First-principles data

With r²SCAN+D3(BJ)-ATM, we obtain for Sn₃Si₄C₃ [Cm] a cell volume per atom of 16.3 Å3/atom. With PBEsol, we obtain for HfZrZnIn [I4/mmm] (under 10 GPa pressure) a cell volume per atom of 17.8 Å3/atom. Calculations on ZrTiSb₂O [C2/m] with r2SCAN yield a cell volume per atom of 21.6 Å3/atom. Calculations on wurtzite-derived Zn₃MoN₄ (under biaxial strain of -1% in the (001) plane) with vdW-DF-cx yield a cell volume per atom of 12.1 Å3/atom. As measured, unstrained Zn3MoN4 (Pmn21) has a volume of 12.33 Å³/atom (295 K, diffraction). With PBEsol, we obtain for orthorhombic SrCuO₂ a cell volume per atom of 14.0 Å3/atom. Calculations on CdZn5STe4Se [Cm] with PBEsol yield a cell volume per atom of 26.3 Å3/atom. With r²SCAN+rVV10, we obtain for C₂F₆O₃ [P1̄] (under 1.5 GPa pressure) a cell volume per atom of 10.6 Å3/atom. Experimentally, C2F6O3 (P-1) at ambient pressure has a volume of 12.73 Å³/atom (diffraction). With LDA, we obtain for CaPbScIn [F-43m] a cell volume per atom of 24.1 Å3/atom. With PBEsol, we obtain for Sc₃Cu₂Sn₃ [P6̄2m] a cell volume per atom of 19.4 Å3/atom. Calculations on Cs₂Al₂P₂S [C2/m] (under biaxial strain of +1% in the (001) plane) with r2SCAN yield a cell volume per atom of 28.4 Å3/atom. With PBEsol, we obtain for GeSn₆C [P3m1] (under biaxial strain of -1.2% in the (0001) plane) a cell volume per atom of 27.7 Å3/atom. Calculations on Ca2HgNBi [P4/mmm] with TM yield a cell volume per atom of 22.2 Å3/atom. Calculations on MoNi₅ [P4/mmm] with PBEsol yield a cell volume per atom of 11.2 Å3/atom. Calculations on Sr₂IrSnN₂ [Pmmm] with r²SCAN+rVV10 yield a cell volume per atom of 19.5 Å3/atom. Calculations on B4 MgSe with BLYP yield a cell volume per atom of 28.1 Å3/atom. With LDA, we obtain for ordered Bi₂S₀.₅Se₀.₅Te₂ [Pm] a cell volume per atom of 30.4 Å3/atom.